[r2SCAN+rVV10] Sr4SnO6 in R-3c: area-weighted mean surface energy from the Wulff construction = 1.18 J m-2, Wulff area fraction of the main facet family = 44 %, particle flatness (Wulff model) = 1, equilibrium crystal shape (ECS) elongation = 1.4, particle sphericity from the Wulff construction = 0.94, formation energy E_f of 5 nm NPs = -2.669 eV/atom
[r2SCAN] La2WO6 in P-3: surface energy γ of the lowest-energy face in its most stable termination = 0.73 J m-2
[r2SCAN+rVV10] HgAl2SiSe4S2 in P-4: shear modulus = 17 GPa, tensile modulus = 44 GPa
[r2SCAN+rVV10] TiBr3 in Fddd: volume = 28.0 Å³/atom; vs experiment: TiBr3 (R-3): volume 28.21 Å³/atom (diffraction)
[DD-RSH-CAM] cesium aluminum molybdate in P-3m1: calculated band gap energy Eg from DD-RSH-CAM = 7.76 eV
[r2SCAN] Ni5Cu12O in P-4m2: ρ = 8.88 g/cm3, energy above the convex hull of competing phases = 109 meV atom⁻¹, cohesive energy of the solid = 4.07 eV/atom, DOS at EF = 0.55 per eV per atom
[HSE06] Li3PO4 in I-42m: calculated Eg (direct) = 8.59 eV; vs experiment: Li3PO4 (Pnma): optical gap 8.37 eV (single crystal, 78 K, optical absorption edge at K = 100 cm-1)
[r2SCAN] La3MgRu9Rh6InAs48 in R-3: bulk modulus B0 = 127 GPa